Calculated properties

- trigonal YScAl$_{2}$O$_{6}$ [P$\bar{3}$m1, No. 164]: DFT (LDA) theoretical band gap 3.89 eV
- BN, 2D sheet, -1.5% biaxial strain in its plane: WC theoretical band gap 4.77 eV
- zincblende CdTe [F$\bar{4}$3m, No. 216], +1% uniaxial strain along [111]: B3LYP theoretical band gap 1.86 eV [lab value: unstrained CdTe (F-43m): band gap 1.49 eV (300 K)]
- Hf4TiC2N3 [R3m]: rSCAN theoretical band gap 0.00 eV
- rhombohedral CdCl$_{2}$ [R$\bar{3}$m, No. 166]: GW (G0W0 from PBEsol) theoretical band gap 5.26 eV [lab value: band gap 6.4 eV (single crystal, near-normal-incidence reflectance)]
- TlH2F [P4/mmm], on the lattice of InH2F: DFT-PBEsol theoretical band gap 0.00 eV
- monoclinic Pb$_{2}$ZrSnSe$_{6}$ [Cm, No. 8]: DFT-PBE theoretical band gap 0.77 eV
- ordered In$_{0.5}$Ga$_{0.5}$Se, 2D sheet, +1% biaxial strain in its plane: hybrid DFT (HSE06) theoretical band gap 2.38 eV
- CaCoO2 [P4/mmm]: PW91 theoretical band gap 0.00 eV
- L10 NiFe [P4/mmm, No. 123], +1.5% uniaxial strain along [001]: DFT-PBE theoretical band gap 0.00 eV
- orthorhombic ordered Sn$_{0.5}$Si$_{0.5}$O$_{2}$ [Cmmm, No. 65]: GW (G0W0 from LDA) theoretical band gap 4.29 eV
- trigonal Ga$_{2}$Al$_{4}$PAs$_{5}$ [P3m1, No. 156], +3.6% shear strain between [0001] and [1-100]: PBEsol+D3(BJ) theoretical band gap 1.08 eV
- α-quartz SiO$_{2}$: hybrid DFT (HSE06) theoretical band gap 7.67 eV [lab value: band gap 9.0 eV (quartz, approximate)]
- tetragonal LaMnAu$_{2}$ [P4/mmm, No. 123]: DFT-PBEsol theoretical band gap 0.00 eV
- zincblende GeC [F$\bar{4}$3m, No. 216], +2% biaxial strain in the (001) plane, other dimensions held: GW (G0W0 from PBE) theoretical band gap 2.06 eV
- In5BN6 [P31m]: hybrid DFT (HSE06) theoretical band gap 1.12 eV
- CdZn2SSe2 [P3m1]: HSE06@PBE theoretical band gap 2.22 eV
- cubic KH [Fm$\bar{3}$m, No. 225]: RPBE theoretical band gap 3.41 eV
- 27R-SiC, -1.5% uniaxial strain along [1-100]: DFT-PBE theoretical band gap 1.81 eV [lab value: unstrained SiC (4H, P63mc): band gap 3.26 eV (below 5 K)]
- hexagonal InAs [P6$_{3}$mc, No. 186], on the lattice of InSb: HSE03 theoretical band gap 0.00 eV [lab value: unstrained InAs (phase not stated): band gap 0.36 eV (300 K, thermal band gap)]
- monoclinic SnO$_{2}$ [C2/c, No. 15]: DFT-PBE theoretical band gap 1.00 eV [lab value: SnO2 (phase not stated): band gap 3.5 eV (before swift heavy ion irradiation)]
- orthorhombic MgInAlO$_{4}$ [Imma, No. 74], -2.25% biaxial strain in the (001) plane: HSE06@PBE theoretical band gap 4.53 eV
- monoclinic Si$_{2}$GeO$_{6}$ [C2, No. 5], -1.5% uniaxial strain along [100]: DFT-PBE theoretical band gap 4.59 eV
- Cu2GaScO4 [P-3m1], on the lattice of Cu2GaAlO4: GW (G0W0 from PBE) theoretical band gap 2.66 eV
- zincblende CdS, -3% uniaxial strain along [001]: B3LYP theoretical band gap 2.31 eV [lab value: unstrained CdS (β, zincblende, F-43m): band gap 2.5 eV]
- rhombohedral MnFe$_{2}$Co [R$\bar{3}$m, No. 166], +2% uniaxial strain along [11-20], other dimensions held: DFT-PBE (remark: doubtful) theoretical band gap 0.00 eV
- Pb2SeSO6 [Pm]: DFT-PBE theoretical band gap 2.96 eV
- cubic Sn$_{2}$ScTaO$_{6}$ [Fm$\bar{3}$m, No. 225], at 20 GPa: DFT-PBE theoretical band gap 1.81 eV
- rhombohedral ordered AlP$_{0.5}$As$_{0.5}$ [R3m, No. 160], -2.4% biaxial strain in the (0001) plane: DFT-PBEsol theoretical band gap 0.99 eV
- rhombohedral GeSi$_{2}$N$_{4}$ [R3m, No. 160], +3.6% biaxial strain in the (11-20) plane, other dimensions held: DFT-PBE theoretical band gap 2.21 eV
- trigonal ordered In$_{0.5}$Ga$_{0.5}$N [P3m1, No. 156], at 2 GPa: GW (G0W0 from PBE) theoretical band gap 0.86 eV [lab value: In0.5Ga0.5N (alloy, wurtzite, P63mc): band gap 1.75 eV (film, 295 K, optical absorption)]
- Cs6OBr4 [R-3c]: PW91 theoretical band gap 1.88 eV